Cd3Se2Te (Pmm2) (on the lattice of Hg3Se2Te) was studied in GW (G0W0@PBEsol), where its theoretical Eg (direct) equals 0.923 eV.
Sc2AlN3 (P-3m1) was studied in r2SCAN0, where its theoretical Eg (direct) equals 4.065 eV.
Within HSE06, β-TaNO (P2_1/c) (+2% (001) biaxial strain) is found to have a theoretical Eg (direct) of 3.215 eV. Experimentally, unstrained TaNO (P21/c) has a smallest direct gap of 2.67 eV (powder, optical).
Within DD-RSH-CAM, Mg3SSe2 (Immm) (-2% (001) biaxial strain) is found to have a theoretical Eg (direct) of 3.023 eV.